Computed values

Cu in Fm-3m was studied in DFT-PBEsol, where its volume equals 11.3 Å³ per atom. Measurements on Cu (Fm-3m) find a volume of 11.79 Å³/atom (293 K, diffraction).

VOSe in Cmmm (uniaxially strained by -2.4% along [100]) was studied in DFT-PBEsol, where its volume equals 13.7 Å³ per atom.

Within GW (G0W0@PBEsol), ordered Sn0.5Ge0.5Se0.25S0.25Te0.5 in Pm (biaxially strained by +3% in the (001) plane) (remark: doubtful: the step to a band edge, which was taken from another method's bands, may not hold here) is found to have a calculated band gap of 0.48 eV.

Within DFT-PBE, AuBi3 in P4/mmm (pressurized to 3 GPa) is found to have a density of states within about 0.2 eV of the Fermi level of 0.451 states/eV per atom and a mean Fermi velocity of 11.17 10⁵ m/s.